First-principles data

compound, symmetry, system, theory, remark, result, observed
fluorite-type strontium chloride, Fm3̄m, -, revPBE+D3, -, optical dielectric constant 2.87, electronic permittivity = 2.72 (fluorite)
Zr2InC MAX phase, P63/mmc, -, optB88-vdW, -, volume per atom 18.4 A^3/atom, -
zincblende copper(I) fluoride, -, -, r2SCAN+rVV10, -, E_form -0.92 eV per atom, -
rocksalt europium sulfide, -, -, PBE+D3, -, frequency of the q = 0 transverse optical mode 216 cm⁻¹, zone-centre TO phonon = 178 cm⁻¹ (300 K)
orthorhombic ZnGeN2, Pna21, -, DFT (LDA), -, "calculated smallest direct band-gap energy Eg,dir 2.06 eV", band gap = 3.3 eV (approximate value)
holmium manganite, P6₃cm, -, r2SCAN0, -, volume per atom 12.1 A^3/atom, volume = 12.43 Å³/atom (diffraction)
AgBiP2S6, P-1, -, AM05, it relaxed far from the starting structure, length of lattice vector a 6.401 angstrom; unit-cell edge length b 7.489 angstrom; c 9.963 angstrom; lattice angle α 96.32 °; beta 89.47 °; lattice angle γ 97.73 °, "a = 6.383, b = 7.144, c = 9.537 Å (single crystal, 298 K, single-crystal X-ray diffraction, on the paper's own axes)"
spessartine (Al₂Mn₃O₁₂Si₃), -, -, DFT-HSE06, -, elastic tensor component C33 303 GPa; elastic tensor component C44 91.7 GPa; elastic tensor component C66 91.7 GPa, "C44 = 95.2 GPa (spessartite, garnet, single crystal, 298 K, 95 mol% spessartite)"
rutile chromium dioxide, -, -, SCAN, -, longitudinal sound velocity 9.17 km s⁻¹; speed of sound (shear) 4.94 km s⁻¹; Debye temperature 762 K, -
bismuth telluroiodide, P3m1, -, B3LYP, it relaxed far from the starting structure, "calculated smallest direct band-gap energy Eg,dir 2.68 eV", BiTeI (P-3m1): band gap = 0.38 eV
cementite (iron carbide), -, -, PBE0, -, Fe spin magnetic moment ms 2.86 Bohr magnetons, -
BaV6O11, P63/mmc, -, DFT-PBE, -, magnetic moment per atom 0.56 Bohr magnetons per atom, -
Ti2AlN, P63/mmc, -, revPBE, -, volume per atom 13.4 A^3/atom, -
demicheleite-(I) (bismuth sulfoiodide), -, -, B3LYP, it relaxed far from the starting structure, length of lattice vector a 9.537 angstrom; unit-cell edge length b 4.299 angstrom; c 12.412 angstrom, "a = 8.513, b = 4.176, c = 10.262 Å (powder X-ray diffraction, on the paper's own axes)"
half-Heusler PtSnTi, F4̄3m, -, r2SCAN0, -, "calculated smallest direct band-gap energy Eg,dir 3.09 eV", -
α-lithium iridate, -, -, "PBEsol, harmonic, on the crystal relaxed again in that", relaxed again into space group P-1; without LO-TO splitting, highest-frequency Γ mode without LO–TO splitting 665 cm⁻¹, "highest zone-centre phonon = 640 cm⁻¹ (powder, micro-Raman)"
Li2MoO3(TeO3), P21/c, -, B3LYP, -, E_form -1.92 eV per atom, -
trippkeite copper(II) metaarsenite, -, -, revPBE, it relaxed far from the starting structure, length of lattice vector a 10.823 angstrom; c 5.701 angstrom, "a = 8.59, c = 5.57 Å (trippkeite, single crystal, X-ray diffraction)"
cubic cesium tin chloride, Pm3̄m, based on the r²SCAN-rVV10 crystal structure, G0W0@HSE06, -, "calculated smallest direct band-gap energy Eg,dir 2.05 eV", "band gap = 2.83 eV (cubic perovskite, powder, 300 K, UV-visible diffuse reflectance)"
wurtzite CdSe, P63mc, -, DFT-r2SCAN, -, E_form -0.77 eV per atom, "formation enthalpy = -144.8 kJ/mol (hexagonal, 298 K)"
O₂₁Se₆Sr₄V₂, Fdd2, -, BEEF-vdW, -, length of lattice vector a 12.380 angstrom; unit-cell edge length b 26.099 angstrom; c 13.348 angstrom, "a = 12.158, b = 25.161 Å (single crystal, 296 K, single-crystal X-ray diffraction, on the paper's own axes)"
iron disilicide, Cmce, -, DFT-PBE, -, Fe spin magnetic moment ms 0.00 Bohr magnetons, -
orthorhombic bismuth tantalate, -, -, DFT-HSE06, -, E_form -2.26 eV per atom, -
magnesium aluminate spinel, -, -, LAK, -, length of lattice vector a 8.101 angstrom, a = 8.08 Å
magnesium tetraboride, Pnma, -, DFT-r2SCAN, -, E_form -0.18 eV per atom, "formation enthalpy = -0.218 eV/atom (298 K, high-temperature equilibrium)"
GeIn₂Na₂Se₆, Cc, -, r2SCAN+rVV10, -, cohesive energy 3.35 eV per atom, -
alamosite (lead metasilicate), -, -, DFT-HSE06, -, volume per atom 15.3 A^3/atom, volume = 14.93 Å³/atom (diffraction)
BiO₁₂Pb₃V₃, Cc, -, vdW-DF2, -, length of lattice vector a 11.108 angstrom; unit-cell edge length b 15.710 angstrom; c 9.608 angstrom; beta 125.30 °, -
BaAl4Se7, Pc, -, RPBE, -, length of lattice vector a 7.840 angstrom; unit-cell edge length b 6.773 angstrom; c 15.300 angstrom; beta 120.73 °, -
nickel orthosilicate, Fd3̄m, -, revPBE, -, shear modulus of a randomly oriented polycrystal 83.7 GPa; polycrystalline elastic modulus E 218 GPa; isotropic Poisson's ratio 0.303; elastic tensor component C11 298 GPa; elastic tensor component C12 128 GPa; elastic tensor component C13 128 GPa, "shear modulus = 106 GPa (spinel, single crystal, 298 K), C11 = 366 GPa (single crystal, 293 K, Brillouin spectroscopy), C12 = 155 GPa (single crystal, 293 K, Brillouin spectroscopy); Ni2SiO4 (olivine, Pnma): Poisson's ratio = 0.29 (single crystal, 298 K, Hill average of single-crystal constants, Brillouin scattering)"
CuAu-type IrNb, -, -, revTPSS, -, bulk elastic modulus 284 GPa, bulk modulus = 301 GPa (CuAu type)
cesium manganese bromide, P6₃/mmc, -, DFT-r2SCAN, -, length of lattice vector a 7.688 angstrom; c 6.473 angstrom, a = 7.618 Å (CsNiCl3 type)